First-principles data

formula; space group; case; method; remark; result; experiment
ZrVIrSi2; I-4m2; -; SevenNet-0 (machine-learned potential); -; enthalpy of formation -0.78 eV/atom; -
CdZnSn; P-6m2; P = 8 GPa; PET-OMat-S (machine-learned potential); -; mean atomic volume 20.0 Å³ per atom; -
t-hafnium oxide; -; -1.5% biaxial strain in (001), no Poisson relaxation; DFT (PBEsol); -; "⟨dNN⟩ 2.045 Å; minimum first-shell distance around O 2.045 Å; distance from oxygen to the furthest atom in its first coordination sphere 2.045 Å"; -
TaNbCN; Pm; +1.5% axial strain in the [100] direction; DFT-LDA; -; density of electronic states g(E) within roughly 0.2 eV on either side of the Fermi level 0.577 states/eV per atom; -
anatase-type zirconia; I4_1/amd; +3% biaxial strain parallel to (001); DFT (PBEsol); -; "lowest zone-centre optic mode frequency (negative when imaginary) 134.5 cm⁻¹; average ε∞ 4.513; mean long-wavelength refractive index 2.124; double refraction (ne − no) -0.035"; "unstrained ZrO2 (baddeleyite, P21/c): size of the birefringence = 0.07 (greatest minus least index); unstrained ZrO2 (phase not stated): electronic permittivity = 4.8 (from refractive index squared), refractive index = 2.19 (average index)"
NbSiC2; P3m1; -; DFT-LDA; -; density of electronic states g(E) within roughly 0.4 eV on either side of the Fermi level 0.229 states/eV per atom; -
Cd2MgS3; I-4m2; -; DFT (PBEsol); -; mean atomic volume 24.0 Å³ per atom; -
B1 silver chloride; -; -; PBEsol+D3; without LO-TO splitting; highest optical phonon frequency at Γ 138 cm⁻¹; highest zone-centre phonon = 119 cm⁻¹ (25 K, far-infrared reflection)
lanthanum chromium triantimonide; Pbcm; -; DFT (PBE); -; enthalpy of formation -0.49 eV/atom; -
GaAlN2; P3m1; +3% biaxial strain parallel to (0001); revPBE+D3(BJ); -; orientationally averaged effective hole mass (harmonic average) 0.587 m_0; -
Sn2S2SeTe; P3m1; +1% biaxial strain in the (0001) plane; PBE+D3(BJ); -; "density of electronic states g(E) within roughly 0.2 eV on either side of the Fermi level 0.240 states/eV per atom; ΔE vs. the undeformed cell 1.529 meV atom⁻¹; average in-plane normal stress (+ tensile, − compressive) 1.071 GPa"; -
tin dioxide; P6_222; -; r2SCAN+D3(BJ); -; "lowest zone-centre optic mode frequency (negative when imaginary) -95.27 cm⁻¹; average ε∞ 2.767; mean long-wavelength refractive index 1.663; double refraction (ne − no) 0.018"; "SnO2 (P42/mnm): refractive index = 2 (mean index); SnO2 (cassiterite (rutile), P42/mnm): size of the birefringence = 0.097 (at 589 nm); SnO2 (rutile, P42/mnm): electronic permittivity = 3.9"
LaPdSb2; P4/nmm; -; PET-OMat-S (machine-learned potential); -; "elastic stiffness constant C44 20.54 GPa; Poisson's ratio (Hill) 0.322; polycrystalline P-wave velocity 3.483 km s⁻¹; vt (polycrystal) 1.784 km s⁻¹; elastic-constant Debye temperature TD 200.9 K"; -
hexagonal Ag2O; P-3m1; -; PET-MAD-S 1.6 (machine-learned potential); without LO-TO splitting; highest optical phonon frequency at Γ 322 cm⁻¹; Ag2O (Pn-3m): highest zone-centre phonon = 540 cm⁻¹ (powder, 300 K, far-infrared absorption)
LuOs2Si2; I4/mmm; -3% biaxial strain parallel to (100); r2SCAN meta-GGA; -; "density of electronic states g(E) within roughly 0.2 eV on either side of the Fermi level 0.466 states/eV per atom; ΔE vs. the undeformed cell 32.48 meV atom⁻¹; average in-plane normal stress (+ tensile, − compressive) -10.98 GPa"; -
Ge3Hf3N8; P-6; at 10 GPa; HSEsol; -; calculated smallest valence-to-conduction band gap at the same k-point 2.067 eV; -
CuCrMnO4; Imma; -; PBE+U; -; enthalpy of formation -1.78 eV/atom; -
Y2TaNbO8; C222; under uniaxial strain of +2.4% in the [001] direction, other dimensions fixed; DFT (PBE); -; "⟨dNN⟩ 2.037 Å; minimum first-shell distance around Y 2.183 Å; distance from yttrium to the furthest atom in its first coordination sphere 2.188 Å"; -
YPt4B; P6/mmm; -; DFT (PBEsol); -; enthalpy of formation -0.78 eV/atom; -
LiCa2Mg; Fm-3m; -0.5% biaxial strain in the (001) plane; DFT (PBEsol); -; "density of electronic states g(E) within roughly 0.2 eV on either side of the Fermi level 1.099 states/eV per atom; avg. Fermi velocity vF 4.362 10⁵ m/s"; -
Ge3Si2C; Imm2; P = 10 GPa; DFT (PBEsol); -; "distance from silicon to the furthest atom in its first coordination sphere 2.271 Å; volumetric strain -8.053 %"; -
AuCu3-type LuGa3; -; +4.5% axial strain in the [111] direction; r2SCAN meta-GGA; -; mean atomic volume 18.5 Å³ per atom; unstrained LuGa3 (Pm-3m): volume = 18.11 Å³/atom (diffraction)
Ge7Si; Amm2; -; r2SCAN meta-GGA; -; "lattice parameter a 3.992 Å; lattice parameter b 7.981 Å; lattice constant c 11.29 Å; volumetric mass density 4.956 g/cm^3; ⟨dNN⟩ 2.430 Å"; -
cubic Heusler Mn3Ga; -; +1% biaxial strain parallel to (001); DFT (PBE); not the ground state; "volumetric mass density 8.162 g/cm^3; ⟨dNN⟩ 2.494 Å; minimum first-shell distance around Mn 2.494 Å; distance from manganese to the furthest atom in its first coordination sphere 2.494 Å; strain perpendicular to the (001) plane -1.675 %"; unstrained Mn3Ga (tetragonal, I4/mmm): density = 7184 kg/m³ (300 K, from X-ray cell)